Simulation summary

compound & symmetry & case & theory & remark & result & experiment \\
\hline
fcc Ag & - & - & BLYP & - & volume 19 Å³/atom & volume = 16.87 Å³/atom (diffraction) \\
LuPd2Sn & Fm-3m & - & DFT (PBEsol) & - & volume 18 Å³/atom & volume = 18.34 Å³/atom (diffraction) \\
cubic AlP & - & +0.8% (110) biaxial strain & GFN1-xTB (tight binding) & without LO-TO splitting & highest zone-center phonon frequency 365 cm-1 & unstrained AlP (F-43m): zone-centre TO phonon = 54.3 meV \\
perovskite Ti3AlC & - & - & DFT (PBE) & - & volume 15 Å³/atom & - \\
zinc-blende BP & - & +1.5% [111] uniaxial strain, lateral dimensions fixed & WC & - & calculated smallest direct gap 3.145 eV & BP (F-43m): smallest direct gap = 4.25 eV (film, photo- and electroreflectance) \\
half-Heusler MgPdSb & - & - & PET-OMAD-S (machine-learned potential) & - & shear modulus (Hill average) 28.01 GPa; Young's modulus (Hill average) 75.61 GPa; elastic constant C11 115.5 GPa; elastic constant C12 68.23 GPa; elastic constant C44 31.35 GPa; Poisson's ratio (Hill average) 0.350 & - \\
TaWC & #156 & - & PET-MAD-S 1.6 (machine-learned potential) & - & volume 13 Å³/atom & - \\
PbFCl-type SrFI & - & - & DFT (PBEsol) & - & volume 26 Å³/atom & - \\
BN & #42 & - & GFN1-xTB (tight binding) & - & energy relative to the wurtzite structure 92.73 meV/atom & - \\
KNaF2 & #123 & - & DFT (PBEsol) & doubtful: the cell and its end members may not have kept one structure & energy of mixing from NaF and KF in the Fm-3m structure 74.12 meV/atom & - \\
AlBN2 & #160 & - & PET-MAD-S 1.6 (machine-learned potential) & - & volume 8 Å³/atom & - \\
B2 WMo & Pm-3m & - & DFT (r2SCAN) & doubtful & mean Fermi velocity 6.033 10⁵ m/s & - \\
Sc2InN3 & #139 & +0.75% (001) biaxial strain & DFT (LDA) & doubtful & mean electron effective mass 0.29 m_e & - \\
BaCu2Se2 & I4/mmm & - & DFT (r2SCAN) & - & mean electron effective mass 0.26 m_e & - \\
ZrTaC2 & #123 & - & DFT (r2SCAN) & - & elastic Debye temperature 651.3 K & - \\
ilmenite-type ZnTiO3 & - & - & PET-OMAD-S (machine-learned potential) & without LO-TO splitting & highest zone-center phonon frequency 681 cm-1 & - \\
Al2AsSb & #115 & +1% (001) biaxial strain & DFT (PBEsol) & - & strain normal to the (001) plane -1.010 % & - \\
Sr2ZnP2 & #139 & - & rev-vdW-DF2 & without LO-TO splitting & highest zone-center phonon frequency 399 cm-1 & - \\
rock-salt RbI & - & under an applied pressure of 1 GPa & GW (G0W0@PBE) & - & calculated smallest direct gap 6.085 eV & RbI (Fm-3m) at ambient pressure: optical gap = 5.7 eV (lowest absorption peak) \\
CaCl2 & Fm-3m & - & DFT (PBEsol) & - & volume 24 Å³/atom & CaCl2 (Pnnm): volume = 28.09 Å³/atom (diffraction) \\
β-LiPb & #221 & - & LAK & - & formation energy -0.3 eV/atom & formation enthalpy = -61.2 kJ/mol (β-brass type, 298 K) \\
β-Mg2Si & - & -2.25% (001) biaxial strain & DFT (PBEsol) & - & energy relative to the unstrained cell 9.289 meV/atom; mean in-plane stress, positive in tension -3.252 GPa & - \\
SnGeO4 & #109 & - & PET-OMAD-S (machine-learned potential) & - & bulk modulus 198 GPa & - \\
δ-AuSn & P63/mmc & at 4 GPa & DFT (PBEsol) & - & lattice constant a 4.273 Å; lattice constant c 5.477 Å; density 12.11 g/cm³; mean distance to the nearest neighbour 2.780 Å; shortest distance from Sn to its first shell of neighbours 2.821 Å; longest distance from Sn to its first shell of neighbours 2.821 Å & AuSn (NiAs type, P63/mmc) at ambient pressure: a = 4.32, c = 5.53 Å; AuSn (δ, NiAs type, P63/mmc) at ambient pressure: density = 11.74 g/cm³ \\
AgCuTi2 & #156 & - & SevenNet-0 (machine-learned potential) & - & formation energy 0.0 eV/atom & - \\
Zr2TaC3 & #164 & - & DFT (PBEsol) & - & calculated band gap 0.0 eV & - \\
MoTiGe2Si2 & F222 & - & DFT (r2SCAN) & - & formation energy -0.3 eV/atom & - \\
TiTaVC2 & #160 & - & PET-OMAD-S (machine-learned potential) & - & elastic constant C44 95.05 GPa; Poisson's ratio (Hill average) 0.263; longitudinal speed of sound in a polycrystal 6.388 km/s; transverse speed of sound in a polycrystal 3.623 km/s; elastic Debye temperature 533.6 K & - \\
NaIn2 & #194 & - & PET-MAD-S 1.6 (machine-learned potential) & - & bulk modulus 32 GPa & - \\
Ca2SO & #123 & - & PET-OMAD-S (machine-learned potential) & doubtful: the cell and its end members may not have kept one structure & energy of mixing from CaS and CaO in the Fm-3m structure 276.4 meV/atom & - \\
YGaN2 & #115 & - & GW (G0W0@LDA) & - & calculated smallest direct gap 2.616 eV & - \\
CoNiSi2 & P4/mmm & - & DFT (r2SCAN) & - & formation energy -0.3 eV/atom & - \\